DFT results

compound & symmetry & case & functional & remark & result & lab value \\
\hline
Ca$_{2}$BaNSb & P4/mmm, no. 123 & point defect O$_\text{N}$, 12.5% O doping & GGA-PBE & - & lattice constant a 4.976 Å; lattice constant c 5.455 Å; mean distance from the doped site to its 6 nearest neighbours 2.616 Å; change in volume per atom -0.181 % & - \\
Al$_{2}$SeS & Pmn2$_{1}$, no. 31 & (100)-oriented surface, 11.2 Å slab & PBE0@PBE & - & computed band gap 2.61 eV & - \\
WPCl & - & sheet & HSE & doubtful & electron affinity 5.23 eV & - \\
Ni$_{3}$Fe$_{2}$Mn & Pmmm, no. 47 & (110)-oriented surface, 8.1 Å slab & GGA-PBE & - & work function 4.62 eV & - \\
γ-Ni & - & (111)-oriented surface, 7.9 Å slab & LDA & - & surface energy 2.54 J/m² & Ni (Fm-3m): mean surface energy 1.9 J/m² \\
TiZrSi$_{2}$ & Pmc2$_{1}$, no. 26 & (010)-oriented surface, 5.1 Å slab & LDA & - & work function 4.15 eV & - \\
rock salt LaSe & - & (001)-oriented surface, 12.2 Å slab & GGA-PBE & - & mean distance to the nearest neighbour 2.997 Å; distance between the film's outermost nuclei 9.484 Å; shortest distance between two atoms 2.932 Å & - \\
Ru & Fm-3m & - & PET-OMAD-S (machine-learned potential) & - & volume 13.4 Å³ per atom & Ru (P63/mmc): volume 13.57 Å³/atom (diffraction) \\
Hg$_{2}$Th & - & (11-20) film, thickness ~7 Å, Zn replacing the outermost Hg atoms & r2SCAN+SOC & - & work function 3.71 eV & - \\
GaInAsSb & P3m1, no. 156 & (11-20)-oriented surface, 6.5 Å slab & GGA-PBEsol & - & surface energy 0.50 J/m² & - \\
Ga2PAs & Cm & neutral P vacancy, under -0.75% of biaxial strain in the (11-20) plane ({110} on the underlying cubic axes), 36-atom cell, from the pure elements & MACE-MPA-0 (machine-learned potential) & - & formation energy 2.38 eV & - \\
HfSSe & - & sheet & LDA & - & ionization potential 5.79 eV & - \\
gamma′-AlCu$_{3}$ & - & (100)-oriented surface, 8.5 Å slab & GGA-PBE & - & surface energy 1.29 J/m² & - \\
D022 Al$_{3}$Nb & - & point defect Ge$_\text{Al}$ (site 2 of 2), 1 of 27 replaced & GGA-PBEsol & - & substitution energy 0.39 eV & - \\
Si5C3Ge2 & R3m & - & GGA-PBEsol & - & formation energy 0.24 eV per atom & - \\
Na2CuO2 & Immm & - & RPBE & - & net magnetic moment 0.00 μB per atom & - \\
PtHfGe$_{2}$ & Pmn2$_{1}$, no. 31 & (100)-oriented surface, 3.9 Å slab & GGA-PBE & - & surface energy 1.14 J/m² & - \\
AlInCdO$_{4}$ & R3m, no. 160 & neutral point defect Al$_\text{In}$, vs. pure elements, 28 atoms/cell & GGA-PBEsol & - & formation energy -2.77 eV & - \\
r-BN & - & sheet, 3-layer-thick film & rev-vdW-DF2 & - & mean distance to the nearest neighbour 1.450 Å; height between the outermost atoms 6.580 Å; mean spacing of the layers 3.289 Å & - \\
D019 SnMg$_{3}$ & - & - & GGA-PBE & - & bulk modulus 41 GPa & - \\
Ag$_{2}$Na$_{4}$SbAs & Amm2, no. 38 & - & GGA-PBE & - & hole mass (harmonic mean over directions) 0.411 m_e; shear modulus (Hill average) 14.57 GPa; Young's modulus (Hill average) 36.92 GPa; highest zone-centre vibration of the computed cell 216.2 cm⁻¹; energy of mixing from Na2AgSb and Na2AgAs in the Cmcm structure 4.292 meV/atom; Poisson's ratio (Hill average) 0.267 & - \\
Gd$_{2}$O$_{2}$Se & P-3m1, no. 164 & - & HSE06+D3(BJ) & - & computed widest gap near the Fermi level 3.161 eV; computed gap between filled and empty levels 3.161 eV; largest spin moment on one atom 6.849 μB & optical gap 3.6 eV (roughly, at an unstated temperature, on a powder) \\
ZrGeO$_{4}$ & Cmmm, no. 65 & (010)-oriented surface, 13.5 Å slab & r²SCAN & - & surface energy 1.19 J/m² & - \\
Ti4Ni4PtGeSi2 & Pm & - & GGA-PBE & - & mean distance from Ge to its 9 nearest neighbours 2.553 Å; mean distance from Pt to its 9 nearest neighbours 2.580 Å & - \\
fcc Sc & - & point defect Hf$_\text{Sc}$, 1 of 27 replaced & GGA-PBE & doubtful: it includes the strain energy of another functional's geometry & substitution energy 0.07 eV & - \\
Co2Al & P-3m1 & - & GGA-PBEsol & - & lattice constant a 3.963 Å; lattice constant c 4.878 Å; density 7.249 g/cm³; mean distance to the nearest neighbour 2.412 Å; shortest distance between two atoms 2.402 Å & - \\
MgZnSe2 & P3m1 & - & HSE06@PBE & - & computed smallest direct gap 2.517 eV & - \\
AlAg$_{3}$ & I4/mmm, no. 139 & (100)-oriented surface, 8.0 Å slab & GGA-PBEsol & - & surface energy 1.24 J/m² & - \\
ordered BiSbS0.5Te0.5Se2 & Pm & - & PBE+D3(BJ) & - & lattice constant a 7.112 Å; lattice constant b 4.096 Å; lattice constant c 9.848 Å; density 6.791 g/cm³; mean distance to the nearest neighbour 2.830 Å; β of the conventional cell 104.3 ° & - \\
Sb$_{2}$SSeI$_{2}$ & Pmn2$_{1}$, no. 31 & point defect Cd$_\text{Sb}$ (3-fold site), 1 of 8 replaced & PBE+D3(BJ) & - & lattice constant a 4.030 Å; lattice constant b 8.602 Å; lattice constant c 10.29 Å; mean distance from the doped site to its 3 nearest neighbours 2.718 Å; change in volume per atom -0.232 % & - \\
SiGe & C2/m, no. 12 & (001)-oriented surface, 13.4 Å thick hydrogen-passivated film & r²SCAN & - & ionization potential 4.86 eV & - \\
AlSc2N3 & I4/mmm & (001) surface, 6.5 Å film & r²SCAN & - & surface energy 1.09 J/m² & - \\